First-principles data

* CdO, film, in (10-10) orientation,, approximately 13 Å thick, with Se on the outermost O sites: DFT (PBEsol) work function φ 5.0 eV
* NaNiO2(010) surface [Pmmn, No. 59], d_slab = 9.0 Å: DFT (PBEsol) surface energy 0.2 J m⁻²
* WRuGe2 [Fm-3m, No. 225]: r2SCAN+SOC density of states within about 0.4 eV of the Fermi energy 1.051 states/eV per atom
* ScRhCoIn [F-43m, No. 216]: DFT (PBEsol) density of states within about 0.2 eV of the Fermi energy 0.311 states/eV per atom, average Fermi velocity 3.582 10⁵ m/s, arithmetic mean of the Voigt and Reuss shear moduli 75.15 GPa, Hill Young's modulus E_H 194.7 GPa, C11 237.8 GPa, C12 119.2 GPa
* Y2Pt4NiAl3 [P-4m2, No. 115], neutral missing Al atom (VAl) (8-fold site), supercell of 30 atoms: HSEsol density of states within about 0.4 eV of the Fermi energy 0.401 states/eV per atom
* AgGaO2 [Pna21]: r2SCAN meta-GGA cell parameter along the b axis 7.161 Å; vs experimental value: a = 5.562, b = 7.147, c = 5.469 Å (293 K, diffraction, on the paper's own axes)
* NbSe2IBr [P-1, No. 2], freestanding sheet, number of layers: 1: HSE12s conduction band minimum below the vacuum level 3.9 eV
* ZrNbSe2Te2 [P2/m, No. 10], substitutional Sb impurity at the Te site (SbTe), on 1 of 8 sublattice sites: r2SCAN+D3(BJ) density of states within about 0.4 eV of the Fermi energy 0.496 states/eV per atom
* MgMn2Cl6 [C2/m, No. 12], freestanding sheet, number of layers: 1: HSE06 hybrid DFT (remark: not the ground state) magnetic moment 1.1 μ_B/atom
* Sc6Ir5Pt(010) surface [Cmmm, No. 65], d_slab = 19.9 Å: r2SCAN meta-GGA surface energy 2.1 J m⁻²
* PdNi5(11-20) surface [P-6m2, No. 187], d_slab = 6.3 Å: HSE06 hybrid DFT density of states within about 0.2 eV of the Fermi energy 0.182 states/eV per atom, electron spin polarization in an energy window around E_F -2.63 %, largest single-site spin moment (m_max) 1.199 μB
* Y2AgSn [P4/mmm], neutral Y vacancy, 32-atom cell, from the pure elements: DFT (PBEsol) E_f 1.8 eV
* TaVRuAl(110) surface [F-43m, No. 216], d_slab = 8.7 Å: v2-sregTM density of states within about 0.2 eV of the Fermi energy 0.671 states/eV per atom, electron spin polarization in an energy window around E_F 31.63 %, largest single-site spin moment (m_max) 2.033 μB
* Sr2CaPt7Si2 [C2/m, No. 12], neutral missing Si atom (VSi), 36-atom host supercell, chemical potentials taken from the elemental phases: PET-OMat-S (machine-learned potential) E_f 1.6 eV
* Ga2Te5, freestanding sheet: DFT-LDA ionization potential 5.2 eV
* FeNiRh4S8 [F-43m, No. 216]: MS2 density of states within about 0.4 eV of the Fermi energy 0.498 states/eV per atom
* Mo2Mn3Co [R-3m, No. 166]: DFT (PBEsol) atomic volume 12 Å³/atom
* Zn8SSe4Te3 [Pm, No. 6], neutral missing Te atom (VTe) (site 2 of 3), supercell of 32 atoms: r2SCAN meta-GGA calculated maximum bandgap in the neighbourhood of the Fermi energy 1.028 eV, calculated occupied-unoccupied gap 1.028 eV
* FeCo5Al4(110) surface [P4/mmm, No. 123], d_slab = 8.0 Å: DFT (PBEsol) work function φ 5.0 eV
* CuPt-ordered Ga2PAs(11-20) surface, d_slab = 5.9 Å: DFT (PBEsol) surface energy 0.8 J m⁻²
* Mg2Pb5S7 [C2/m, No. 12], neutral missing S atom (VS) (site 3 of 4), 42-atom host supercell, chemical potentials taken from the elemental phases: DFT (PBEsol) E_f 1.9 eV
* CaF2-type PtAl2(311) surface, d_slab = 3.6 Å: DFT (PBEsol) surface energy 1.8 J m⁻²
* CuAlTe2, neutral Te vacancy (site 1 of 2) in a sheet, 36-atom cell: DFT-LDA conduction band minimum below the vacuum level 3.8 eV
* 4H-Ge, W on a lattice site (WGe) (site 2 of 2), on 1 of 32 sublattice sites: r2SCAN0 calculated maximum bandgap in the neighbourhood of the Fermi energy 1.329 eV, calculated occupied-unoccupied gap 1.329 eV, total spin magnetic moment of the cell 2 μB, largest single-site spin moment (m_max) 1.397 μB